Calculated properties

At the PET-OMat-S (machine-learned potential) level, hexagonal Fe6TiGe4Si2 (P6/mmm, #191) (-1.5% strain applied along the [1-100] axis) shows a volume per atom of 12.8 Å^3/atom.
According to r²SCAN+D3(BJ), monoclinic Ta5S8 (C2/m, #12) has a volume per atom of 17.9 Å^3/atom.
According to PBEsol, tetragonal MnCo2 (I4/mcm, #140) has a volume per atom of 10.8 Å^3/atom.
According to HSE06, HfW3C2N2 (C2/m) has a volume per atom of 10.7 Å^3/atom.
In the lab, unstrained Sc2Te3 (Fddd) shows a volume of 29.41 Å³/atom (298 K, diffraction). At the MACE-MPA-0 (machine-learned potential) level, orthorhombic scandium sesquitelluride (Fddd, #70) (biaxial ε_∥ = +1.5%, (100) plane) shows a volume per atom of 31.4 Å^3/atom.
According to PBEsol, Pb2Cd4SSe5 (P3m1) has a volume per atom of 30.2 Å^3/atom.
At the PBEsol level, tetragonal IrRbCs2F6 (I4/m, #87) shows a volume per atom of 19.7 Å^3/atom.
At the HSE06 level, Zn2LaBiO6 (R-3) shows a volume per atom of 14.2 Å^3/atom.
At the r²SCAN level, tetragonal NbPt2Ge2 (I4/mmm, #139) shows a volume per atom of 16.6 Å^3/atom.
According to r²SCAN, CoAl2SO8 (Cmmm) (+0.8% biaxial strain in the (001) plane) has a volume per atom of 8.5 Å^3/atom.
According to vdW-DF-C09, trigonal NiKO6I (P312, #149) has a volume per atom of 14.6 Å^3/atom.
At the PBEsol level, tetragonal CuRbGe2 (P4_2/mmc, #131) (remark: doubtful: two programs disagree under PBEsol) shows a volume per atom of 40.0 Å^3/atom.
At the HSE06 level, cubic In2Sr6O (Fm-3m, #225) (-0.5% strain applied along the [111] axis) shows a volume per atom of 34.1 Å^3/atom.
According to HSE06, orthorhombic Nb11Ti (Cmmm, #65) (-3% strain applied along the [100] axis) has a volume per atom of 17.8 Å^3/atom.
At the PET-MAD-S 1.6 (machine-learned potential) level, tetragonal Zn2HgCdS4 (I-42m, #121) (-2% strain applied along the [001] axis) shows a volume per atom of 22.4 Å^3/atom.
At the CHGNet 0.3.0 (machine-learned potential) level, hexagonal TiCo6Si4 (P-6m2, #187) (pressure: 8 GPa) shows a volume per atom of 11.3 Å^3/atom.
At the PBEsol level, Ga3B3As4Bi2 (P3m1) shows a volume per atom of 20.5 Å^3/atom.
At the PBEsol level, hexagonal SnAlRu3Y (P6/mmm, #191) shows a volume per atom of 17.8 Å^3/atom.
According to MACE-MPA-0+D3(BJ) (machine-learned potential), Cs2Cu2HfSe4 (P2) (C222 order with 100% unlike pairs) has a volume per atom of 28.1 Å^3/atom.
At the r²SCAN level, TiIr2 (Pnma) shows a volume per atom of 14.5 Å^3/atom.
At the PBEsol level, orthorhombic Pb2CaSrS4 (Imma, #74) shows a volume per atom of 25.3 Å^3/atom.
According to PBEsol, orthorhombic TiAu2K2Te4 (C222, #21) has a volume per atom of 29.8 Å^3/atom.
At the PBEsol level, orthorhombic Tl3Ti5 (Cmmm, #65) shows a volume per atom of 18.4 Å^3/atom.
At the PET-MAD-S 1.6 (machine-learned potential) level, BeZn3TeS3 (R3m) (Cm order with 50% unlike pairs) shows a volume per atom of 20.2 Å^3/atom.